Simulation summary

FeAuTe2 (#8), +1.5% uniaxial strain along [100] by PBEsol => a-axis length 7.388 angstrom, lattice parameter b 4.270 angstrom, lattice constant c 7.234 angstrom, crystal density 7.817 g/cm³, average nearest-neighbor distance 2.539 angstrom, minimum first-shell distance around Fe 2.474 angstrom
epsilon-InSe (#187), +1% biaxial strain in the (0001) plane by PET-OMAD-S+D3(BJ) (machine-learned potential) (remark: without LO-TO splitting) => top zone-centre optical mode 225 cm⁻¹; vs experimental value: unstrained InSe (P-6m2): highest zone-centre phonon 226 cm⁻¹ (Raman scattering)